Calculated properties

Calculations on CaMg2N2 (space group P-3m1) (-2.4% biaxial strain in the (0001) plane, other dimensions held) with PBEsol yield a calculated E$_{gap}$ of 2.44 eV. As measured, unstrained CaMg2N2 (trigonal P-3m1) has a band gap of 3.2 eV (powder, 300 K, diffuse reflectance).
Calculations on bcc Nb with LAK yield an average volume per atom of 19.0 A^3/atom. As measured, Nb (Im-3m) has a volume of 17.98 Å³/atom (diffraction).
With LDA, we obtain for MgZnSSe (space group P3m1) (at 6 GPa) a hole effective mass m$_h$* harmonically averaged over directions of 0.506 mₑ.
Calculations on Na4BrF3 (space group Pm-3m) with PBEsol yield an average volume per atom of 16.9 A^3/atom.
Calculations on Re$_3$Os (space group Pm$\bar{3}$n) with r2SCAN (remark: without LO-TO splitting) yield a maximum zone-center phonon frequency (no LO-TO splitting) of 254 cm⁻¹.
With PET-OMat-S (machine-learned potential), we obtain for alpha-Sn (space group Fd-3m) (-2% uniaxial strain along [111]) (remark: without LO-TO splitting) a maximum zone-center phonon frequency (no LO-TO splitting) of 182 cm⁻¹. Experiment gives Sn (diamond cubic (alpha-Sn), Fd-3m) a highest zone-centre phonon of 198 cm⁻¹ (film, 300 K, Raman spectroscopy).
Calculations on InBP2 (space group P3m1) with r2SCAN yield a density of states within about 0.2 eV of the Fermi energy of 0.045 states/eV per atom.
With PBEsol, we obtain for ordered Mg$_{0.5}$Zn$_{0.5}$Se (space group P$\bar{4}$m2) a G$_{VRH}$ of 19.83 GPa, a Young's modulus (Voigt–Reuss–Hill average) of 53.17 GPa, a stiffness matrix element C11 of 90.30 GPa, a stiffness matrix element C12 of 28.78 GPa and a stiffness matrix element C13 of 47.12 GPa.